Computed values

* Ir₄Mg₄AlB (C2/m, No. 12): DFT (PBEsol) calculated band gap 0.0 eV
* V₂Ir₃Mg (P4/mmm, No. 123): LAK calculated band gap 0.0 eV
* NbOsP (F4̄3m, No. 216): MS2 calculated band gap 0.3 eV
* Co₃In₂Ge₂ (Immm, No. 71): hybrid DFT (HSE06) calculated band gap 0.0 eV
* ZnIn₂SnN₄ (I4̄, No. 82), same cell size and shape as ZnGa₂SnN₄: hybrid DFT (HSE06) calculated band gap 1.3 eV
* InAlP₂ (P4̄m2, No. 115), 1 GPa: MS0 calculated band gap 2.0 eV; vs experimental value: Al0.5In0.5P (alloy, F-43m): smallest direct gap = 2.61 eV (film, 6e+17 carriers per cm³, p-type cladding layer in laser structure, photoreflectance)
* MgTlF₃ fluoroperovskite: r²SCAN+SOC calculated band gap 4.4 eV
* CdHg₃Te₄ (Pmm2, No. 25): DFT (PBEsol) calculated band gap 0.0 eV
* InScAl3N5 (R3m), -2.4% uniaxial strain along [0001]: HSE12 calculated band gap 3.3 eV
* Cd₂Pb₂STe₃ (P3m1, No. 156), same cell size and shape as Cd₂Hg₂STe₃: hybrid DFT (HSE06) calculated band gap 1.0 eV
* BN (F-43m), +1.5% shear strain between [110] and [001]: DD-r²SCANH calculated band gap 6.7 eV; vs experimental value: unstrained BN (zincblende, F-43m): band gap = 6.22 eV
* chalcopyrite silver gallium telluride, uniaxial strain ε = -1.5% along [110]: GW (G₀W₀@HSE06) calculated band gap 1.4 eV; vs experimental value: unstrained AgGaTe2 (chalcopyrite, I-42d): band gap = 1.32 eV (298 K, direct)
* TiGe3O8 (C222): DFT-LDA calculated band gap 3.1 eV
* BeHgZnSe₃ (Imm2, No. 44): hybrid DFT (HSE06) calculated band gap 1.6 eV
* WTaNbMo3 (Cmm2): HSE03 calculated band gap 0.0 eV
* Au₂Al (C2/m, No. 12): hybrid DFT (HSE06) calculated band gap 0.0 eV; vs experimental value: Au2Al (phase not stated): band gap = 0 eV (metallic, no gap)
* KNaS (Pnma, No. 62): rev-vdW-DF2 calculated band gap 1.5 eV
* Sr5SSe4 (I4/mmm), at 3 GPa: DD-r²SCANH calculated band gap 3.7 eV
* chalcopyrite-type CuPN₂, uniaxial strain ε = +0.8% along [001]: DSH calculated band gap 4.1 eV
* BeZn₃Te₃S (Cm, No. 8): WC calculated band gap 1.5 eV
* HfRh₃ (R3̄m, No. 166): PBEsol+DMFT calculated band gap 0.0 eV; vs experimental value: HfRh3 (Cu3Au type, Pm-3m): band gap = 0 eV (a metal, no gap)
* DyTi2Co2 (I4/mmm): PBEsol+U+SOC calculated band gap 0.0 eV
* SbN₉ (R3̄, No. 148), 6 GPa: HSE06+D3(BJ) calculated band gap 3.1 eV
* CaHOI (P6₃mc, No. 186), 1.5 GPa: r²SCANh calculated band gap 4.6 eV